DFT results

At the EAM (force field) level, Mo4Ag in I4/m, No. 87 shows a lowest zone-center optical phonon frequency (negative if imaginary) of 148.1 cm^-1.
According to DFT (PBEsol), Sr2PtCoSi2 in P-4m2, No. 115 has an incompressibility of 35 GPa.
At the BLYP level, PbTl2MoWO8 in R3m shows an electron effective mass m* of 1.08 m₀.
At the AM05 level, Y2FeC in Immm, No. 71 (magnetic moments reversed on every other (001) plane) shows an average volume per atom of 20.2 Å^3/atom.
According to SCAN+rVV10, Ag3HfBr7 in Cm, No. 8 (remark: doubtful) has an electron effective mass m* of 1.40 m₀.
At the rigid-ion Morse (force field) level, SnSi3O8 in C2, No. 5 (under biaxial strain of +4.5% in the (001) plane) shows an average in-plane stress (tensile positive) of 0.983 GPa.
At the revTPSS level, BiGa2AlN4 in Aem2, No. 39 (remark: doubtful: the gap is so narrow that the bands may be inverted) shows a hole conductivity effective mass (directional harmonic mean) of 1.313 m₀.
According to DFT-LDA, CsTlNaYCl6 in F-43m, No. 216 has an enthalpy of formation of -2.07 eV atom⁻¹.
At the r2SCAN+D3(BJ) level, C5H5NO in P41212 shows an average volume per atom of 9.0 Å^3/atom. In the lab, it shows a volume of 8.40 Å³/atom (295 K, diffraction).
At the DFT (r2SCAN) level, Ba3FeTa2O9 in P-3m1, No. 164 shows a cell length a of 5.775 Å, a c of 7.117 Å, a ρ of 7.867 g/cm3, a mean NN distance of 2.168 Å, a shortest Ta nearest-neighbour distance of 1.937 Å and a largest Ta–ligand distance in the first coordination shell of 2.080 Å.
According to PBEsol+DMFT, YVS4 in I4_1/a, No. 88 has a largest local d moment surviving at long times in the paramagnet of 0.000 μ_B and a largest unscreened (instantaneous) d-shell local moment of 1.720 μ_B.
According to mBJ, K5AgO2Te in P4/mmm, No. 123 has an electron effective mass m* of 0.77 m₀.
According to DFT (r2SCAN), Ag12Zn3Sn in P4/mmm, No. 123 has a density of states within about 0.4 eV of the Fermi energy of 0.245 states/eV per atom.
According to MS0, C8H16N2O8S2 in P-1, No. 2 (2 GPa) has a computed energy band gap of 3.77 eV.
According to DFT (PBEsol), NbWMn4 in P-3m1, No. 164 (under biaxial strain of +2% in the (0001) plane) has an elastic strain energy of 14.33 meV/atom and an average in-plane stress (tensile positive) of 9.164 GPa.
According to PET-OMAD-S (machine-learned potential), Ti8CdCu3 in C2/m, No. 12 (+2.4% uniaxial deformation along [001]) has an average volume per atom of 15.6 Å^3/atom.
According to DFT (r2SCAN), triclinic silver dimolybdate (under biaxial strain of +1% in the (100) plane) has an elastic strain energy of 0.605 meV/atom and an average in-plane stress (tensile positive) of 0.707 GPa.
At the hybrid DFT (HSE06) level, MgCdS2 in P3m1, No. 156 (under biaxial strain of +2% in the (10-10) plane) shows a c of 6.758 Å, a ρ of 3.396 g/cm3, a mean NN distance of 2.494 Å, a shortest Mg nearest-neighbour distance of 2.478 Å, a largest Mg–ligand distance in the first coordination shell of 2.495 Å and a lattice strain Δd/d_0 of the (10-10) planes of -2.045 %.
According to DFT (PBEsol), UFe6Ge6 in P6/mmm, No. 191 has a net magnetic moment μ of 0.71 μB/atom.
According to rVV10, C4H10N4O2 in P-1 (remark: doubtful: the cell isn't fully relaxed) has a computed lowest direct band-gap energy E_dir of 4.791 eV.
At the PET-MAD-S 1.6 (machine-learned potential) level, Pb2SeS3 in Fmm2 shows an average volume per atom of 24.8 Å^3/atom.
At the MEAM (force field) level, MnCo2Ni9 in P4/mmm, No. 123 shows an incompressibility of 189 GPa.
According to r2SCAN+D3(BJ), C4H8N10O8 in P-1, No. 2 has a cell length a of 5.764 Å, a unit cell dimension b of 7.297 Å, a c of 8.185 Å, a ρ of 1.897 g/cm3, a mean NN distance of 1.197 Å and a shortest O nearest-neighbour distance of 1.223 Å. When it is measured, a = 5.769, b = 7.321, c = 8.406 Å (single crystal, 296 K, single-crystal X-ray diffraction, on the paper's own axes).
At the rVV10 level, BaAuF5 in P-1 (remark: doubtful: it includes the strain energy of another functional's geometry) shows an enthalpy of formation of -2.36 eV atom⁻¹.